Computed values

Au3Cu3Sn2 (Amm2, No. 38) was studied in DFT (PBE), where its D(E) averaged from about 0.4 eV below to about 0.4 eV above E_F equals 0.273 states/eV per atom. As measured, SiO2 (amorphous) has an ionisation energy of 9.4 eV. Within HSE06@PBE, the (0001) α-quartz SiO2 surface (9.1-Å-thick slab) is found to have an IP of 9.73 eV. the (0001) ZnAg3 surface (P63/mmc, No. 194) (11.6-Å-thick slab) was studied in DFT-LDA (remark: doubtful: it includes the strain energy of another functional's geometry), where its surface energy γ equals 1.18 J/m². Within HSE06 hybrid DFT, YLuO3 (R32) is found to have a theoretical band gap E_g of 5.96 eV. Within DFT (PBEsol), KLiTaNbO6 (R3, No. 146) is found to have a V/N of 12.3 A^3/atom. the (010) Zn4S2SeTe surface (Cm, No. 8) (4.0-Å-thick slab) was studied in PET-MAD-S 1.6+D3(BJ) (machine-learned potential), where its surface energy γ equals 0.47 J/m². Within r2SCAN+rVV10, AlGa2B3N3P3 (P-62m, No. 189) is found to have an AlBNP–GaBNP mixing energy (P-6m2 endmembers as reference) of -1.367 meV atom⁻¹. NbSeSBr2 (C2/m) was studied in r2SCAN+D3(BJ), where its theoretical band gap E_g equals 1.21 eV. Within DFT (PBEsol), the (0001) Cu3Sn surface (P63/mmc, No. 194) (6.4-Å-thick slab) is found to have a work function of 4.66 eV. the (100) ZrTiO4 surface (Pmma, No. 51) (3.9-Å-thick slab) was studied in r2SCAN+D3(BJ), where its surface energy γ equals 0.93 J/m². As measured, bulk Cu2O (Pn-3m) has a band gap of 2.2 eV (0 K). The (111) surface of Cu2O (Pn-3m) (9.9 Å film) was studied in HSE06 hybrid DFT, where its theoretical smallest direct gap equals 1.837 eV. When Sn3N4 (Fd-3m) is measured, the ionisation energy is 5.9 eV (film). Within HSE06 hybrid DFT, the (10-10) beta-Sn3N4 surface (P63/m, No. 176) (7.6-Å-thick slab) is found to have an IP of 6.43 eV. In experiments on Ba2CoO4 (monoclinic, P21/c), the ordered moment is 2.69 μB (single crystal, for Co, 5 K, single-crystal neutron diffraction). Within r2SCAN+rVV10, Ba2CoO4 (Pnma, No. 62) (remark: not the ground state) is found to have a maximum local spin moment of 2.905 μ_B. Within DFT-LDA, neutral V_S (site 3 of 3) in TiSn3S7Te (R3m, No. 160) (24-atom supercell) is found to have a net spin magnetization integrated over the cell of 0.000 μ_B and a maximum local spin moment of 0.000 μ_B. Within rVV10, a two-dimensional structure of InCr3O4Cl4 (Pmm2, No. 25) (1 ML) is found to have an E_f of -1.64 eV atom⁻¹. Within PBE+D3, neutral Na_Ag (site 1 of 2) in Ag3Na5O4 (I4/mmm, No. 139) (24-atom supercell) is found to have a theoretical widest gap in the density of states around E_F of 0.432 eV and a theoretical highest occupied to lowest unoccupied eigenvalue gap of 0.432 eV. Experiment gives CdTe (F-43m) an ionisation energy of 5.9 eV (photoemission threshold). Within revPBE, the (10-10) surface of wurtzite CdTe (P63mc) (12.1 Å film) is found to have an IP of 5.26 eV. Cd_Ir in CrB-type ThIr (1 out of 12) was studied in PET-OMat-S (machine-learned potential), where its substitution energy E_sub equals 1.94 eV. A two-dimensional structure of VCrCl6 (R3, No. 146) (1 ML) was studied in rev-vdW-DF2, where its cleavage energy equals 0.22 J/m². SrHfO2F2 (R3m) was studied in SevenNet-l3i5 (machine-learned potential), where its V/N equals 13.6 A^3/atom. Within WC, a two-dimensional structure of V2Cl2FBr3 (remark: doubtful: the cell and its end members may not have kept one structure) is found to have a mixing energy relative to isostructural V2Cl3Br3 and V2F3Br3 sheets of -10.03 meV atom⁻¹. CuSnO2 (P4mm) was studied in PBE+D3(BJ), where its V/N equals 15.3 A^3/atom. Measurements on BN (hexagonal layered, P63/mmc) find a smallest direct gap of 6.36 eV (film, 300 K, photocurrent excitation spectroscopy). A sheet of r-BN (R3m) (3 layers) was studied in rev-vdW-DF2, where its theoretical smallest direct gap equals 4.362 eV. Within DFT (PBEsol), the (100) HfVNiSi2 surface (I-4m2, No. 119) (7.5-Å-thick slab) is found to have a work function of 4.35 eV.